* Cl2GaI (space group No. 12), under 4.5 GPa: PET-OMat-S+D3(BJ) (machine-learned potential) average volume per atom 26.4 Å³ per atom
* CP3Zr4 (space group No. 221): PET-OMAD-S (machine-learned potential) average volume per atom 16.7 Å³ per atom
* ScCo2Sn (space group Fm-3m), at 5 GPa: HSE06 (remark: doubtful) average volume per atom 15.5 Å³ per atom [experiment: ScCo2Sn (Fm-3m) at ambient pressure: volume 14.81 Å³/atom (diffraction)]
* Au2LaNbTa (space group No. 119): PET-OMAD-S (machine-learned potential) average volume per atom 21.2 Å³ per atom
* MoNi3 (space group Pm-3n): r2SCAN-L average volume per atom 12.0 Å³ per atom [experiment: MoNi3 (Pmmn): volume 11.90 Å³/atom (diffraction)]
* RbCsK3F5 (space group Cm): PBEsol average volume per atom 20.9 Å³ per atom
* AgAuIn4Sc6 (space group No. 139): r²SCAN average volume per atom 21.5 Å³ per atom
* Li4RaSb2 (space group No. 166), -1% (0001) biaxial strain: r²SCAN average volume per atom 25.4 Å³ per atom
* LaCoNiB2 (space group I-4m2): AM05 average volume per atom 12.8 Å³ per atom
* CdGeK2Se4 (space group No. 82): LDA average volume per atom 28.5 Å³ per atom
* dhcp Pd: BEEF-vdW average volume per atom 15.8 Å³ per atom [experiment: Pd (Fm-3m): volume 14.75 Å³/atom (diffraction)]
* beta-Sn (space group I41/amd), +2.4% biaxial strain in the (100) plane: r²SCAN average volume per atom 28.0 Å³ per atom [experiment: unstrained Sn (I41/amd): volume 27.05 Å³/atom (diffraction)]
* CuHf2NZr (space group No. 123): r2SCAN+SOC average volume per atom 16.7 Å³ per atom
* AsGaInP (space group No. 160), -4.5% (0001) biaxial strain: r²SCAN average volume per atom 22.7 Å³ per atom
* NaBaAgSnS4 (space group I-4): PET-OMat-S (machine-learned potential) average volume per atom 26.5 Å³ per atom
* MoO6TaV2 (space group No. 146), under 2.5 GPa: r²SCAN (remark: doubtful) average volume per atom 10.9 Å³ per atom
* Zr3Pd4Sb4 (space group I-42m): PET-OMAD-S (machine-learned potential) average volume per atom 22.4 Å³ per atom
* O6Pb3W (space group No. 12): HSEsol average volume per atom 15.1 Å³ per atom
* AuBaIn2Si (space group No. 107): HSEsol average volume per atom 24.3 Å³ per atom
* Au4Rb4SSe2Te (space group No. 44): r2SCANh+SOC average volume per atom 33.6 Å³ per atom
* CdMg5S2Se4 (space group No. 1): PBEsol average volume per atom 25.2 Å³ per atom
* CGeSi (space group No. 156), uniaxial strain ε = -2% along [0001]: PBEsol average volume per atom 13.8 Å³ per atom
* IrRhSnTi (space group No. 119): r²SCAN average volume per atom 15.6 Å³ per atom
* In3Se2 (space group No. 12): N12 average volume per atom 26.8 Å³ per atom